First-principles data

| compound | space group | system | method | remark | result | experiment |
|---|---|---|---|---|---|---|
| cadmium tin diphosphide(11-20) slab | No. 156 | 8.3 Å thick film | GGA-PBEsol | - | surface energy 0.5 J/m² | - |
| Sn3SSe5 | No. 156 | - | PBE+D3(BJ) | - | lattice constant a 3.811 Å; lattice constant c 18.12 Å | - |
| 6R-tantalum disulphide | No. 160 | freestanding sheet, 3 ML | optB88-vdW | - | work function 5.3 eV | TaS2 (P63/mmc): work function = 5.6 eV |
| HfPdSi | Pnma | (001) surface, 11.4 Å film | PET-MAD-S 1.6 (machine-learned potential) | - | surface energy 2.5 J/m² | - |
| Al3GaP4 | P-43m | - | PET-OMAD-S+D3(BJ) (machine-learned potential) | - | formation energy -0.5 eV per atom | - |
| columbium carbide(110) slab | No. 216 | 8.5 Å thick film | GGA-PBE | - | work function 3.9 eV | NbC (Fm-3m): work function = 4.1 eV |
| ordered Sn2.5Ge0.5N4 | No. 6 | - | MS2 | doubtful: it includes the strain energy of another functional's geometry | energy of mixing from Sn3N4 and Ge3N4 in the P63/m structure 25.35 meV/atom | - |
| PbSn4Se5 | No. 139 | - | MACE-MPA-0 (machine-learned potential) | - | shear modulus (Hill average) 19.76 GPa; Young's modulus (Hill average) 51.92 GPa; elastic constant C11 73.13 GPa; elastic constant C12 50.41 GPa; elastic constant C13 16.24 GPa; elastic constant C33 106.8 GPa | - |
| silicon(IV) oxide | - | film with its surfaces parallel to the (110) planes, ca. 12 Å thick | GGA-PBE | - | ionization potential 8.0 eV | - |
| Ni6MnSe8 | No. 225 | neutral vacant selenium site (Va_Se) (6-fold site), 30-atom cell, μi = μi(pure element) | GGA-PBEsol | doubtful: it includes the strain energy of another functional's geometry | formation energy 2.6 eV | - |
| Ba2ZrPbO6 | No. 87 | - | SevenNet-l3i5+D3(BJ) (machine-learned potential) | - | bulk modulus 135 GPa | - |
| titanium monosulphide(11-20) slab | No. 187 | 9.8 Å thick film | GGA-PBE | - | mean distance to the nearest neighbour 2.440 Å; distance between the film's outermost nuclei 8.552 Å; shortest distance between two atoms 2.400 Å | - |
| RuIr | R-3m | (11-20) surface, 6.7 Å film | GGA-PBEsol | - | density of states within about 0.2 eV of the Fermi level 1.302 states/eV per atom | - |
| ordered W0.5Mo0.5O3 | No. 99 | neutral vacant oxygen site (Va_O) (next to 1 W), biaxially strained by -1.5% in the (001) plane, supercell of 32 atoms, pure-element chemical potentials | GGA-PBE | - | formation energy 3.1 eV | - |
| chalcopyrite CuInS2 | I-42d | - | GGA-PBE | - | volume 22 Å³ per atom | volume = 21.20 Å³/atom (diffraction) |
| SnSi3 | Pmma | (100) surface, 7.9 Å film, hydrogen-capped | GGA-PBE | - | calculated band gap 1.0 eV | - |
| ordered PbS0.5Se0.5 | No. 166 | neutral vacant selenium site (Va_Se), supercell size: 28 atoms | GGA-PBE | - | mean outward shift of the defect site's first shell of neighbours -0.031 Å; largest shift of a host atom 0.115 Å | - |
| ordered Ga0.2Al0.8As | No. 8 | - | r²SCAN | - | formation energy -0.6 eV per atom | - |
| NiCu2(110) slab | No. 12 | 4.9 Å thick film | GGA-PBE | - | work function 4.6 eV | - |
| ordered Ga0.5Al0.5As(100) slab | No. 5 | 8.1 Å thick film | PBE0@PBE | - | calculated smallest direct gap 2.455 eV | - |
| calcium magnesium nitride | No. 164 | - | HSE06+D4 | - | calculated band gap 3.1 eV | band gap = 3.25 eV (powder, optical reflectance) |
| anatase-type SnO2 | I41/amd | P substituting for O, 1 in 20 | vdW-DF-cx | - | net spin moment of the cell 1 μB; largest spin moment on one atom 0.793 μB | - |
| beta-BaZn2As2 | - | neutral arsenic on the zinc site (As_Zn), 25-atom cell, μi = μi(pure element) | GGA-PBE | doubtful: it includes the strain energy of another functional's geometry | formation energy 2.2 eV | - |
| Si6C5Ge | Pmm2 | In substituting for Si (site 1 of 4), 1 in 24 | GGA-PBEsol | - | substitution energy 1.9 eV | - |
| YScAl2O6 | R32 | - | SevenNet-l3i5 (machine-learned potential) | - | formation energy -3.2 eV per atom | - |
| In3N2As | No. 186 | silicon replacing arsenic (Si_As), x_Si = 16.7% | GGA-PBE | - | lattice constant a 3.765 Å; lattice constant c 19.38 Å; mean distance from the doped site to its 4 nearest neighbours 2.555 Å; change in volume per atom -0.566 % | - |
| Pt2Al3 | P-3m1 | - | GGA-PBE | - | density of states within about 0.4 eV of the Fermi level 0.196 states/eV per atom | - |
| Cu3VSeS3 | R3m | - | B3LYP | doubtful: it includes the strain energy of another functional's geometry | energy of mixing from Cu3VS4 and Cu3VSe4 in the P-43m structure -0.186 meV/atom | - |
| Ga2Al2SbPAs2 | No. 42 | neutral vacant gallium site (Va_Ga), 32-atom cell, μi = μi(pure element) | SevenNet-l3i5 (machine-learned potential) | - | formation energy 2.0 eV | - |
| Au2In3Sn | R3m | neutral Au vacancy (next to 7 In and 1 Sn), 24-atom cell | PBE+D3 | - | density of states within about 0.4 eV of the Fermi level 0.361 states/eV per atom | - |
| LaRhSi3 | No. 107 | neutral rhodium on the silicon site (Rh_Si) (5-fold site), 25-atom cell, μi = μi(pure element) | PET-OMAD-S (machine-learned potential) | doubtful: a label or description may not fit the structure that was computed | formation energy -0.2 eV | - |
| Ti3Al5 | Pmmm | - | GGA-PBEsol | - | density of states within about 0.4 eV of the Fermi level 0.601 states/eV per atom | - |